DFT results

| Crystal | Space group | System | lab value | Method | Remark | Calculated electronic band gap [eV] |
|---|---|---|---|---|---|---|
| orthorhombic Ba₂ZrTiO₆ | Pmm2 | - | Ba2ZrTiO6 (alloy, Pm-3m): band gap = 3.3 eV (diffuse reflectance) | rVV10 | - | 2.33 |
| monoclinic ScInYGaN₄ | P2/m | +0.8% strain applied along the [100] axis | - | WC | - | 0.19 |
| rhombohedral BiAlO₃ | - | +1.2% strain applied along the [0001] axis | - | HSEsol | - | 4.13 |
| WO3 | P4/nmm | +1.6% biaxial strain in the (001) plane | unstrained WO3 (P21/c): band gap = 2.7 eV (indirect) | GW (G₀W₀@PBE) | - | 1.04 |
| GaAl3O6 | R3 | - | GaAl3O6 (alloy, R-3c): band gap = 7.88 eV (film, XPS energy-loss onset) | PBE | - | 4.55 |
| orthorhombic AlB₃N₂As₂ | Pmm2 | P = 6 GPa | - | LDA | doubtful: the gap is so narrow that the bands may be crossed or inverted | 0.13 |
| Li2SbNbO6 | R3 | - | - | HSE06 | - | 4.08 |
| trigonal WMoSe₂Te₂ | P3m1 | biaxial ε_∥ = +2.25%, (0001) plane | - | GW (G₀W₀@PBEsol) | - | 0.86 |